First-principles data

1. MAX-phase Ti2CGe, under uniaxial strain of +1.5% in the [0001] direction: RPBE computed bandgap energy 0.00 eV; vs experiment: unstrained Ti2CGe (P63/mmc): band gap = 0 eV (a metal, no gap)
2. rhombohedral MgGeN2 in R3m, (0001) biaxial strain, ε = -0.75%: optB88-vdW (remark: doubtful: the gap is so narrow that the bands may be crossed or inverted) computed bandgap energy 0.04 eV; vs experiment: MgGeN2 (Pna21): band gap = 4.28 eV (film, optical transmittance)
3. CaGaGeH in P3m1: DFT-PBEsol second-order elastic constant C33 69.85 GPa, second-order elastic constant C44 39.36 GPa, νH 0.194, vL (polycrystal) 5.016 km/s, S-wave velocity of the polycrystalline material 3.090 km/s, elastic Debye temperature θD 395.0 K
4. LiH in Fm-3m: PET-OMAD-S (machine-learned potential) (remark: without LO-TO splitting) top zone-centre optical mode 541 cm⁻¹; vs experiment: highest zone-centre phonon = 590.4 cm⁻¹ (zone-centre TO phonon)
5. rock-salt PbSe in Fm-3m: DFT-PBEsol νH 0.263, vL (polycrystal) 3.361 km/s, S-wave velocity of the polycrystalline material 1.906 km/s, elastic Debye temperature θD 207.0 K; vs experiment: Poisson's ratio = 0.291 (isotropic average of measured elastic constants), longitudinal speed of sound = 3220 m/s, or 3.22 km/s (NaCl type), transverse speed of sound = 1750 m/s (300 K, ultrasonic pulse-echo), Debye temperature = 156 K (0 K)
6. B2 MgLa: DFT (r2SCAN) intrinsic resistivity at 300 K 61.1 μΩ cm
7. A15 V3Co, using the V3Ir cell parameters: DFT (r2SCAN) maximum site-projected spin moment 0.749 μB
8. cubic AgZn in Fd-3m: DFT (LDA) density of states N(E) averaged over approximately EF ± 0.2 eV 0.239 states/eV per atom, average band velocity magnitude at EF 14.32 10⁵ m/s
9. trigonal MgZn2O3 in P3m1: DFT-PBEsol bulk modulus 137 GPa
10. 1T-PdTe2, (0001) biaxial strain, ε = +1.6%: WC density of states N(E) averaged over approximately EF ± 0.2 eV 0.489 states/eV per atom, average band velocity magnitude at EF 6.884 10⁵ m/s, Drude plasma energy ħω_p averaged over directions 5.750 eV, in-plane Drude plasma frequency 5.953 eV, c-axis unscreened plasma energy 5.319 eV, directionally averaged resistivity–mean free path product 12.47 10⁻¹⁶ Ω m²; vs experiment: PdTe2 (P-3m1): plasma energy = 4.5 eV (roughly, in the basal plane, at a low temperature, from the optical conductivity's spectral weight, on a single crystal); unstrained PdTe2 (P-3m1): plasma energy = 4.5 eV (in the basal plane, 10 K, infrared reflectivity)
11. hexagonal YC2 in P6/mmm: PET-OMAD-S (machine-learned potential) (remark: doubtful: it relaxed to a cell whose proportions differ from the given one's by over 8%) average volume per atom 10.1 A^3/atom; vs experiment: YC2 (I4/mmm): volume = 13.95 Å³/atom (diffraction)
12. alpha-Ca, P = 3 GPa: DFT-PBEsol average volume per atom 35.4 A^3/atom; vs experiment: Ca (Fm-3m) at ambient pressure: volume = 43.63 Å³/atom (299 K, diffraction)
13. tetragonal TiCuAl2 in P4/mmm: MACE-MPA-0 (machine-learned potential) second-order elastic constant C44 105.1 GPa, νH 0.245, vL (polycrystal) 7.015 km/s, S-wave velocity of the polycrystalline material 4.074 km/s, elastic Debye temperature θD 550.7 K
14. cubic InP in F-43m, under uniaxial strain of -1.5% in the [111] direction: GW (G0W0 from PBE) computed bandgap energy 1.26 eV; vs experiment: unstrained InP (F-43m): band gap = 1.35 eV (300 K)
15. hexagonal Rh3Pt in P-6m2: PET-OMAD-S (machine-learned potential) lowest ω_opt(Γ) (< 0 if imaginary) 69.07 cm⁻¹
16. sphalerite ZnTe, P = 2 GPa: DFT-PBEsol second-order elastic constant C44 32.95 GPa, νH 0.323, vL (polycrystal) 3.955 km/s, S-wave velocity of the polycrystalline material 2.021 km/s, elastic Debye temperature θD 224.9 K; vs experiment: ZnTe (F-43m) at ambient pressure: Poisson's ratio = 0.3 (isotropic average of measured elastic constants), longitudinal speed of sound = 3.8 km/s (298 K); ZnTe (cubic, F-43m) at ambient pressure: C44 = 31.15 GPa (single crystal, 298 K, constant E); ZnTe (zincblende, F-43m) at ambient pressure: Debye temperature = 223 K (from elastic constants, low-temperature limit)